Calculated properties

Task: estimate the DFT (PBEsol) result for CdHgS2 (Pca21) (2 + 2 superlattice).
Answer: volume 25.1 Å^3/atom

Q: What does MACE-MPA-0 (machine-learned potential) give for CoNiGeSi (Pm) (2 + 2 superlattice)?
A: The incompressibility is 158 GPa.

In the lab, CuInS2 (I-42d) shows a formation enthalpy of -0.5744 eV/atom.
Q: What does DFT-LDA give for CuAu-type copper indium sulfide?
A: The enthalpy of formation is -0.63 eV/atom.

Q: What does RPBE give for YLuO3 (P3m1) (1 + 1 superlattice)?
A: The calculated energy band gap is 4.45 eV.

Q: What does DFT (PBE) give for LaYAl2O6 (R32) (1 + 1 superlattice)?
A: The volume is 10.9 Å^3/atom.

Task: estimate the HSE06@PBE result for Cd2MgZnSeTe3 (Pm) (1 + 1 superlattice).
Answer: calculated energy band gap 1.63 eV

Q: What does rVV10 give for a sheet of In2Te3 (two layers, parallel, Te over In)?
A: The workfunction is 5.35 eV.

Task: estimate the PBE+D3(BJ) result for a free-standing 2D crystal of InGaSeTe (remark: doubtful).
Answer: E_vac − E_CBM 3.68 eV

Q: What does DFT-LDA give for FeCoNi (I4mm) (remark: doubtful: it includes the strain energy of another functional's geometry)?
A: The enthalpy of formation is 0.02 eV/atom.

Q: What does DFT-LDA give for disilicon dinitride oxide (Cmc21)?
A: The m_h* (harmonic average over directions) is 2.459 m₀.

Task: estimate the DFT-LDA result for K4Cl2IBr (P2/m) (3 + 3 superlattice).
Answer: mean interatomic distance between bromine and its 6 nearest neighbouring atoms 3.206 Å and mean interatomic distance between iodine and its 6 nearest neighbouring atoms 3.333 Å

Task: estimate the DFT-LDA result for Ni3Sn2Sb2 (Cm).
Answer: electronic density of states near the Fermi level (within about 0.4 eV) 0.429 states/eV per atom

Q: What does PBE+D3(BJ)+SOC give for a sheet of InGaSe2 (two layers, turned 180°, Se over a hollow) (remark: doubtful)?
A: The ionization potential is 5.28 eV.

Task: estimate the DFT (PBEsol) result for ScAlB2N4 (P3m1) (1 + 1 superlattice).
Answer: electron band mass 1.15 m₀

Task: estimate the PBE+D3(BJ) result for HfZrSn2S6Se2 (P3m1) (2 + 2 superlattice).
Answer: volume 23.0 Å^3/atom

Task: estimate the Stillinger-Weber (force field) result for Cd4Zn2Se3S3 (Pc) (2 + 2 superlattice).
Answer: incompressibility 65 GPa

Q: What does DFT (PBE) give for NiPd (P-6m2) (3 + 3 superlattice) (remark: doubtful)?
A: The magnetic moment per atom is 0.49 μB/atom.

Task: estimate the DFT (PBEsol) result for Cd2MgZnTe4 (P2221) (2 + 2 superlattice).
Answer: mean interatomic distance between magnesium and its 4 nearest neighbouring atoms 2.771 Å

Q: What does DFT (PBEsol) give for Ti2NbVSi3Pd (Pmmm) (2 + 2 superlattice)?
A: The mean interatomic distance between niobium and its 12 nearest neighbouring atoms is 2.753 Å.

Task: estimate the DFT (PBE) result for Ru2Co3Ni3 (P-4m2).
Answer: enthalpy of formation 0.14 eV/atom

Q: What does DFT (PBE) give for NaLiSb2Se4 (Pmm2) (1 + 1 superlattice)?
A: The enthalpy of formation is -0.61 eV/atom.

Task: estimate the DFT (PBE) result for PdPtGe2 (Pmc21) (1 + 1 superlattice).
Answer: mean interatomic distance between platinum and its 10 nearest neighbouring atoms 2.770 Å

Q: What does DFT (PBEsol) give for Ga4SbPAs2 (Pc) (2 + 2 superlattice) (remark: doubtful: the gap is so narrow that the bands may be inverted)?
A: The electron band mass is 0.03 m₀.

Experiment gives W (Im-3m) a volume of 15.85 Å³/atom (diffraction).
Task: estimate the PET-OMat-S (machine-learned potential) result for W (Im-3m).
Answer: volume 16.2 Å^3/atom

Q: What does LAK give for Cu2ScGaO4 (P-3m1) (1 + 1 superlattice) (remark: doubtful)?
A: The m_h* (harmonic average over directions) is 1.540 m₀.

Task: estimate the PBEsol+D3 result for a free-standing 2D crystal of SbGaSe2Te (two layers, parallel, Se over Te) (remark: doubtful).
Answer: workfunction 4.12 eV

Q: What does DFT (PBE) give for Pt2NiPdGe4 (Pm) (1 + 1 superlattice)?
A: The mean interatomic distance between nickel and its 10 nearest neighbouring atoms is 2.683 Å and the mean interatomic distance between palladium and its 10 nearest neighbouring atoms is 2.771 Å.

Task: estimate the PET-OMAD-S (machine-learned potential) result for Al2Ga2P2AsSb (Cm) (2 + 2 superlattice).
Answer: incompressibility 67 GPa

Q: What does DFT (PBEsol) give for C15 HfZn2 (remark: doubtful: it includes the strain energy of another functional's geometry)?
A: The enthalpy of formation is -0.23 eV/atom.

Q: What does DFT (PBEsol) give for Ca2TeSe (P4/nmm) (2 + 2 superlattice) (remark: doubtful)?
A: The electron band mass is 0.35 m₀.

Task: estimate the GW (G0W0@PBE) result for InAlAsP (Pmm2).
Answer: calculated energy band gap 1.62 eV

Q: What does DFT (PBE) give for a sheet of PtSSe (two layers, parallel, Se over Pt) (remark: doubtful)?
A: The ionization potential is 6.11 eV.